Calculated properties

| crystal | space group | case | functional | remark | result | experimental value |
|---|---|---|---|---|---|---|
| vacancy-ordered double perovskite cesium hexachloroplatinate | - | (001) in-plane biaxial strain of +1.5% | DFT-PBEsol | - | lowest optical phonon frequency at Γ (imaginary shown as negative) 45.45 cm⁻¹; mean high-frequency relative permittivity 3.192; polarization-averaged long-wavelength refractive index 1.787 | Cs2PtCl6 (Fm-3m): refractive index = 1.757 (on a powder) |
| CdZnSn2O6 | R3 | - | RPBE+D3 | - | calculated bandgap 1.2 eV | - |
| GdFe12C6 | R-3m | - | PBE+U | - | lattice parameter a 9.151 Å; c-axis length 7.429 Å | - |
| Ga4Al2N3As3 | P3m1 | (0001) in-plane biaxial strain of -2% | DFT (LDA) | - | average DOS within approximately ±0.4 eV of the Fermi level 0.113 states/eV per atom; E(ε) − E(0) 7.800 meV/atom; direction-averaged in-plane stress σip (positive for tension) -3.857 GPa | - |
| α-mercurous molybdate | C2/c | uniaxial strain ε = +0.8% along [001] | DFT (LDA) | - | directionally averaged hole effective mass (harmonic mean) 0.525 m_0 | - |
| LiC | Immm | - | DFT (LDA) | - | calculated bandgap 3.1 eV | - |
| TaSnS3Se | P3m1 | - | r²SCAN+rVV10 | doubtful: it includes the strain energy of another functional's geometry | formation energy -0.8 eV atom⁻¹ | - |
| Sn4SSe2Te | Pmm2 | +1% biaxial strain in the (001) plane | PET-MAD-S 1.6 (machine-learned potential) | - | V/N 29 Å3/atom | - |
| CdHgS2 | R3m | (0001) in-plane biaxial strain of +2.4% | DFT-r2SCAN | - | E(ε) − E(0) 8.518 meV/atom; direction-averaged in-plane stress σip (positive for tension) 2.279 GPa | - |
| GeSi7 | C2/m | -0.75% biaxial strain in the (010) plane | DFT (LDA) | - | calculated min. direct gap 0.608 eV | - |
| β-Si3N4 | P63/m | +2% biaxial strain in the (11-20) plane | PET-OMAD-S+D3(BJ) (machine-learned potential) | - | V/N 11 Å3/atom | unstrained Si3N4 (P63/m): volume = 10.39 Å³/atom (150 K, diffraction) |
| GaB3P4 | P-43m | - | PET-OMat-S (machine-learned potential) | - | Voigt–Reuss–Hill shear modulus 97.42 GPa; Hill Young's modulus EH 233.1 GPa; elastic constant C11 231.4 GPa; elastic constant C12 76.20 GPa; elastic constant C44 113.4 GPa; ν_VRH 0.196 | - |